quadruple perovskite SrFe$_4$Cu$_3$O$_{12}$; r2SCAN (remark: doubtful); DOS near E$_F$ (about ±0.4 eV) 0.239 states/eV per atom; spin polarization near E$_F$ 13.17 %; maximum site-projected spin moment 3.270 μ_B
RhNiSi$_2$ in P4mm, $\mathrm{Co_{Ni}}$, with 12.5% cobalt; HSE06; DOS near E$_F$ (about ±0.4 eV) 0.289 states/eV per atom
MgLa$_2$Zn$_3$In$_4$ in C222; HSE06; DOS near E$_F$ (about ±0.4 eV) 0.287 states/eV per atom
Ti$_5$TaIr$_2$ in P$\bar{4}$m2, $\mathrm{Ru_{Ir}}$, 1-in-8 replacement; r2SCAN; DOS near E$_F$ (about ±0.4 eV) 1.105 states/eV per atom
TiPdZn$_2$ in F$\bar{4}$3m, $\mathrm{Cu_{Pd}}$, 1-in-8 replacement; OFR2; DOS near E$_F$ (about ±0.4 eV) 0.440 states/eV per atom
Fe$_{13}$Ir$_3$ in P4/mmm; PBEsol; DOS near E$_F$ (about ±0.4 eV) 0.866 states/eV per atom; spin polarization near E$_F$ 8.72 %; maximum site-projected spin moment 2.625 μ_B
Mg$_3$Ir$_2$PtIn$_3$ in P$\bar{6}$2m, $\mathrm{N_{i}}^{0}$, 27-atom simulation cell; PBEsol; DOS near E$_F$ (about ±0.4 eV) 0.421 states/eV per atom
FeAl$_6$ in Cmcm, $\mathrm{Pt_{Fe}}$, 1-in-4 replacement; r2SCAN; DOS near E$_F$ (about ±0.4 eV) 0.334 states/eV per atom
Ru$_4$Al$_3$B$_2$ in P4/mmm, $\mathrm{v_{Al}}^{0}$ (next to 8 Ru), 36-atom simulation cell; HSE06; DOS near E$_F$ (about ±0.4 eV) 0.263 states/eV per atom
La$_2$Cu$_3$Ga$_4$Ge in P$\bar{4}$m2; PBEsol; DOS near E$_F$ (about ±0.4 eV) 0.413 states/eV per atom
Nb$_2$Au in P4/nmm; r2SCAN; DOS near E$_F$ (about ±0.4 eV) 0.774 states/eV per atom
MnFe$_9$Co$_2$ in P4/mmm, $\mathrm{Cr_{Fe}}$ (site 4 of 4), 1-in-18 replacement; PBEsol (remark: doubtful); DOS near E$_F$ (about ±0.4 eV) 0.932 states/eV per atom; spin polarization near E$_F$ 10.08 %; total spin moment per cell 46.61 μ_B; maximum site-projected spin moment 2.560 μ_B
Hf2ZrIr9 in P4/mmm; HSE06; DOS near E$_F$ (about ±0.4 eV) 0.506 states/eV per atom; polycrystalline shear modulus in the Voigt-Reuss-Hill approximation 189.6 GPa; Young's modulus E in the Hill approximation 471.5 GPa; elastic modulus C$_{11}$ 483.3 GPa; elastic modulus C$_{12}$ 219.9 GPa; elastic modulus C$_{13}$ 215.3 GPa
HfRh$_4$Zn$_2$Ga in P4/mmm, $\mathrm{Hf_{Rh}}^{0}$, 32-atom simulation cell; PBEsol; DOS near E$_F$ (about ±0.4 eV) 0.304 states/eV per atom
HfZr$_2$Se$_3$Te$_3$ in P3m1; MS1; DOS near E$_F$ (about ±0.4 eV) 0.230 states/eV per atom
Hf$_2$TlC MAX phase, $\mathrm{S_{C}}$, with 25% sulfur; PBEsol; DOS near E$_F$ (about ±0.4 eV) 0.361 states/eV per atom
Ba$_3$AlSb$_2$SO$_8$ in P$\bar{1}$, small pair separation; PBEsol; DOS near E$_F$ (about ±0.4 eV) 0.096 states/eV per atom
ScPd$_{14}$Zn in P4/mmm, $\mathrm{v_{Pd}}^{0}$ (site 3 of 5), 32-atom simulation cell; HSE06; DOS near E$_F$ (about ±0.4 eV) 0.732 states/eV per atom
MgV2O4 in Imma; PBEsol; DOS near E$_F$ (about ±0.4 eV) 0.462 states/eV per atom; spin polarization near E$_F$ 80.26 %; maximum site-projected spin moment 1.739 μ_B [measured: MgV2O4 (tetragonally distorted spinel, I-4m2): ordered moment 0.47 μB (for V, neutron diffraction)]
Pd$_2$AgSe$_4$ in I4$_1$/amd, $\mathrm{In_{Ag}}$, 1-in-4 replacement; rev-vdW-DF2; DOS near E$_F$ (about ±0.4 eV) 0.511 states/eV per atom
HfTi$_3$C$_2$ in P6$_3$/mmc, $\mathrm{N_{i}}^{0}$, 48-atom simulation cell; PBEsol; DOS near E$_F$ (about ±0.4 eV) 0.570 states/eV per atom
SrCuCrAs$_2$ in I$\bar{4}$m2, $\mathrm{Zr_{Sr}}$, 1-in-5 replacement; PBEsol; DOS near E$_F$ (about ±0.4 eV) 0.579 states/eV per atom; spin polarization near E$_F$ 37.98 %; total spin moment per cell 13.38 μ_B; maximum site-projected spin moment 3.011 μ_B
CrO$_2$ in Pnma, $\mathrm{S_{O}}$ (site 2 of 2), with 12.5% sulfur; rMGGAC; DOS near E$_F$ (about ±0.4 eV) 0.334 states/eV per atom; spin polarization near E$_F$ 90.30 %; maximum site-projected spin moment 2.457 μ_B
Sc8C3N in R-3m, neutral Sc vacancy (next to 2 C and 1 N), 24-atom cell; r2SCAN; DOS near E$_F$ (about ±0.4 eV) 0.621 states/eV per atom